Computed values

With HISS, we obtain for a (110)-oriented surface of monoclinic Sr-Cu-Al compound Sr₃Cu₄Al₂ (C2/m) (12.0 Å thick film) a workfunction of 2.8 eV.
Calculations on La substituting for Hf (13-fold site) in Hf5Te4 (I4/m) (20% La) with HSE12s yield an electronic DOS in a window of about ±0.4 eV centered on the Fermi energy of 0.642 states/eV per atom.
With optB86b-vdW, we obtain for orthorhombic Sn₄Cd₂Te₅S (Cmmm) (remark: doubtful: it includes the strain energy of another functional's geometry) a mixing energy relative to Sn₂CdS₃ and Sn₂CdTe₃ in the I4/mmm structure of 26.81 meV/atom.
Calculations on tetragonal Cd-Mo-Ir compound CdMo₂₃Ir₈ (I-4m2) with DFT (LDA) yield an electronic DOS in a window of about ±0.4 eV centered on the Fermi energy of 0.986 states/eV per atom.
Calculations on a neutral indium-site vacancy (site 1 of 2) in tetragonal indium gallium antimonide In₃Ga₅Sb₈ (P-4m2) (supercell of 32 atoms) with optPBE-vdW yield a calculated energy gap between occupied and unoccupied states of 0.000 eV.
Calculations on the (001) surface of LiInSi2O6 (C2/c) (5.1 Å film) with HSE12 yield a calculated energy gap of 3.5 eV.
Calculations on BeCdHgTe3 (Cm) with hybrid DFT (HSE06) yield a formation energy per atom of -0.4 eV per atom.
Calculations on the (110) surface of ZnBr2 (I-42d) (6.1 Å film) with hybrid DFT (HSE06) yield a calculated direct band gap of 4.658 eV.
Calculations on the (100) surface of In3Al2P4As (Imm2) (8.1 Å film) with DFT (r2SCAN) yield an E_vac − E_CBM of 4.0 eV.
With hybrid DFT (HSE06), we obtain for monoclinic iron palladium antimonide Fe₂Pd₈Sb (C2/m) a calculated energy gap of 0.0 eV.
With DFT (PBEsol), we obtain for manganese-site scandium in tetragonal manganese gallium germanide MnGaGe (P4/nmm) (1 out of 8) an a of 3.912 Å, a cell length c of 5.890 Å, an average nearest-neighbor distance at the 12-coordinate dopant site of 2.717 Å and a ΔV_atom/V_atom of 4.258 %.
Calculations on tetragonal zirconium manganese germanide ZrMnGe (I4/mmm) with PET-OMat-S (machine-learned potential) yield an incompressibility of 125 GPa.
Calculations on a (10-10)-oriented surface of rhombohedral Pb₂Sn₂S₃Se (R-3m) (6.0 Å thick film) with DFT (r2SCAN) yield an E_vac − E_CBM of 4.3 eV.
Calculations on a (11-20)-oriented surface of trigonal BaPtTeO₆ (P312) (7.9 Å thick film) with DFT (PBEsol) (remark: doubtful: the cells may differ in a second way, such as a distortion that only some of them made, so their differences needn't come from the stated change) yield an E_vac − E_CBM of 5.1 eV.
Calculations on a (001)-oriented surface of monoclinic In₃Se₂S₂ (C2/m) (13.3 Å thick film) with hybrid DFT (HSE06) yield a workfunction of 4.6 eV.
Calculations on selenium-site phosphorus in rhombohedral YAgOSe (R-3m) (1 out of 8) with hybrid DFT (HSE06) (remark: doubtful) yield a calculated largest spacing between adjacent energy levels near the Fermi level of 1.075 eV, a net μ_spin per cell of 0.000 μ_B and a largest single-site spin moment (m_max) of 0.000 μ_B.
With PET-MAD-S 1.6 (machine-learned potential), we obtain for CdHg3Te4 (I-42m) an average volume per atom of 35 Å³ per atom.
Calculations on tetragonal Ti-Au-Al compound Ti₅Au₂Al (I4/mmm) with r2SCAN+SOC yield an electronic DOS in a window of about ±0.2 eV centered on the Fermi energy of 0.867 states/eV per atom.
Calculations on carbon-site nitrogen in a sheet of Sc₄C₂F₃ (1 out of 8) with r2SCAN+D3(BJ)-ATM yield an electronic DOS in a window of about ±0.4 eV centered on the Fermi energy of 0.291 states/eV per atom.
Calculations on a (110)-oriented surface of monoclinic Co-Ga compound Co₇Ga₃ (C2/m) (7.6 Å thick film) with DFT (r2SCAN) yield an electronic DOS in a window of about ±0.2 eV centered on the Fermi energy of 0.555 states/eV per atom, a degree of spin polarisation around E_F of -50.93 % and a largest single-site spin moment (m_max) of 2.177 μ_B.
Calculations on a (010)-oriented surface of orthorhombic Ru-Cu-Al compound Ru₃CuAl₈ (Immm) (4.2 Å thick film) with DFT (PBEsol) yield a calculated energy gap of 0.0 eV.
Calculations on monoclinic H₄MnS₂Cl₂ (C2/m) with rev-vdW-DF2 yield an average volume per atom of 16 Å³ per atom.
With hybrid DFT (HSE06), we obtain for a (11-20)-oriented surface of hexagonal potassium copper telluride KCuTe (P6₃/mmc) (8.8 Å thick film) an E_surf of 0.3 J/m^2.
With GAM, we obtain for the (110) surface of Ag3PTe4 (Pmn21) (11.3 Å film) an E_vac − E_CBM of 4.0 eV.
With optB86b-vdW, we obtain for bismuth-site antimony (site 1 of 2) in trigonal SiBi₄Te₇ (P-3m1) (1 out of 16) (remark: doubtful: it includes the strain energy of another functional's geometry) an energy of substitution of 0.3 eV.
With AM05, we obtain for orthorhombic indium tungsten oxide In₂W₃O₁₂ (Pbcn) an average volume per atom of 19 Å³ per atom. In experiments on In2W3O12 (Pbcn), the volume is 18.38 Å³/atom (diffraction).
With r2SCAN+SOC, we obtain for a (110)-oriented surface of tetragonal Ta-Ag compound Ta₃Ag₂ (I4/mmm) (4.7 Å thick film) (remark: doubtful: it includes the strain energy of another functional's geometry) an E_surf of 1.9 J/m^2.
Calculations on a (010)-oriented surface of monoclinic Bi₂InS₄I (C2/m) (7.9 Å thick film) with DFT (r2SCAN) yield an E_vac − E_CBM of 3.8 eV.
Calculations on a (11-20)-oriented surface of hexagonal tantalum tungsten nitride Ta₂WN₃ (P-6m2) (5.8 Å thick film) with PET-OMat-S (machine-learned potential) yield an E_surf of 2.2 J/m^2.
With SOGGA, we obtain for Cu2HgSnSeS3 (Cm) a mixing energy relative to Cu₂HgSnSe₄ and Cu₂HgSnS₄ in the I-42m structure of 2.173 meV/atom.
Calculations on the (11-20) surface of Co4NiCu2 (R3m) (6.1 Å film) with DFT (r2SCAN) yield an average nearest-neighbor distance ⟨d_NN⟩ of 2.368 Å, a z_max − z_min of the slab's atomic positions of 4.917 Å and a minimum atomic pair distance r_min of 2.322 Å.
With DFT (r2SCAN), we obtain for silicon-site aluminum in orthorhombic Ba₃Ge₂Si₂ (Immm) (1 out of 10) (remark: doubtful: the cells may differ in a second way, such as a distortion that only some of them made, so their differences needn't come from the stated change) an energy of substitution of -0.2 eV.